- orthorhombic Tl₃TaS₄ in Pmn2₁: DFT (PBE) formation energy -0.7 eV per atom
- orthorhombic AuP₂O₆ in Pbam: r2SCAN meta-GGA formation energy -1.7 eV per atom
- orthorhombic CrNiRh in Imma: r2SCAN meta-GGA formation energy -0.1 eV per atom
- orthorhombic TiRhAl in Pnma: r2SCAN meta-GGA formation energy -0.8 eV per atom
- tetragonal AgO in P4/mbm: DFT (PBE) formation energy -0.1 eV per atom [measured: Ag2O2 (P21/c): formation enthalpy = -5.8 kcal/mol (298 K)]
- CrOF in Pca21: r2SCAN+U formation energy -2.6 eV per atom
- 4H-Ge in P6₃/mmc: r2SCAN meta-GGA formation energy 0.0 eV per atom
- rhombohedral La₂NiRuO₆ in R3̄: r2SCAN meta-GGA formation energy -2.5 eV per atom
- orthorhombic BPS₄ in I222: HSE06 hybrid DFT formation energy -0.4 eV per atom
- hexagonal FeSe in P63/mmc: r2SCAN meta-GGA formation energy -0.3 eV per atom [measured: formation enthalpy = -75 kJ/mol (NiAs type, 298 K)]
- orthorhombic FeCrF₆ in Imma: r2SCAN+U formation energy -2.8 eV per atom
- tetragonal MnTeO₄ in I4₁md: r2SCAN+U formation energy -1.5 eV per atom
- Cu3BS3 in Cmc21: DFT (PBE) formation energy -0.1 eV per atom
- Sr2MnZrO6 in C2/m: r2SCAN meta-GGA formation energy -3.1 eV per atom
- tetragonal B₂C₂N in I4₁/amd: r2SCAN meta-GGA formation energy -0.4 eV per atom
- orthorhombic SrTiNF₃ in Cmc2₁: r2SCAN+rVV10 formation energy -3.2 eV per atom
- ThCr2Si2-type SrPd₂Sb₂ in I4/mmm: r2SCAN meta-GGA formation energy -0.8 eV per atom
- MgZnSe2 in Pmc21: r2SCAN meta-GGA formation energy -1.1 eV per atom
- tetragonal InMoF₄ in I4₁md: r2SCAN+U formation energy -2.4 eV per atom
- cubic CaMnO₂ in Fd3̄m: r2SCAN+U formation energy -2.6 eV per atom
- InS in R-3m: r2SCAN+rVV10 formation energy -0.6 eV per atom [measured: InS (Pnnm): formation enthalpy = -140 kJ/mol (298 K, thermochemical tables)]
- monoclinic TlBF₄ in C2/c: r2SCAN+rVV10 formation energy -2.8 eV per atom
- orthorhombic MnAu₄ in Pnma: DFT (PBE) formation energy -0.1 eV per atom
- orthorhombic CaThO₃ in Pnma: r2SCAN meta-GGA formation energy -3.6 eV per atom
- rhombohedral NiAl₂SiO₆ in R3: r2SCAN+U formation energy -2.8 eV per atom
- orthorhombic LuCuS₂ in Pnma: DFT (PBE) formation energy -1.3 eV per atom
- hexagonal Mn₃Rh₃GaSi₂ in P6̄2m: DFT (PBE) formation energy -0.4 eV per atom
- orthorhombic Cs₃Sr₂MgBi₃ in Cmme: r2SCAN+rVV10 formation energy -0.8 eV per atom
- TiF2 in P-31m: r2SCAN+U formation energy -3.3 eV per atom
- orthorhombic Cs₂HfTe₃ in Cmcm: r2SCAN meta-GGA formation energy -1.2 eV per atom
- YNiAl2 in Cmcm: r2SCAN meta-GGA formation energy -0.7 eV per atom
- triclinic H₅P₃O₁₀ in P1: r2SCAN+rVV10 formation energy -1.8 eV per atom